We ran r2SCAN on the yttrium platinum germanide YPtGe2 (Immm, #71) and found that its ΔE_f is -0.94 eV atom⁻¹.

We ran r2SCAN on intermetallic NbPd3In2 (P4/mmm, #123) and found that its ΔE_f is -0.43 eV atom⁻¹.

When the magnesium tin telluride MgSn3Te4 (I4/mmm, #139) is calculated with vdW-DF3-opt2, the ΔE_f is -0.42 eV atom⁻¹.

We ran r2SCAN+rVV10 on intermetallic Sn4Bi3 (R-3m, #166) (spin-restricted) and found that its ΔE_f is 0.08 eV atom⁻¹.

When the sodium tungsten oxide NaW2O6 (P4/mmm, #123) is calculated with r2SCAN, the ΔE_f is -2.34 eV atom⁻¹.

When the cesium indium bromide CsInBr3 (P21/c, #14) is calculated with r2SCAN+rVV10, the ΔE_f is -1.39 eV atom⁻¹.

We ran r2SCAN+rVV10 on calcium pyroniobate (P21, #4) and found that its ΔE_f is -3.25 eV atom⁻¹. Experiment gives it a formation enthalpy of -3346 kJ/mol (298.15 K).

When alpha-titanium(II) oxide (C2/m, #12) is calculated with r2SCAN, the ΔE_f is -2.75 eV atom⁻¹. In the lab, it shows a formation enthalpy of -519.61 kJ/mol (s-A (low-temperature), 298 K).

When calcium chlorite (C2/m, #12) is calculated with r2SCAN+rVV10, the ΔE_f is -0.92 eV atom⁻¹. Measurements on Ca(ClO2)2 (phase not stated) find a formation enthalpy of -162.1 kcal/mol (298 K).

We ran r2SCAN on CeThOs4B4 (F222) and found that its ΔE_f is -0.56 eV atom⁻¹.

When the potassium silver sulfide KAg3S2 (P-3m1, #164) is calculated with r2SCAN, the ΔE_f is -0.48 eV atom⁻¹.

When intermetallic Li3Ag3In2 (R3m, #160) is calculated with r2SCAN, the ΔE_f is -0.26 eV atom⁻¹.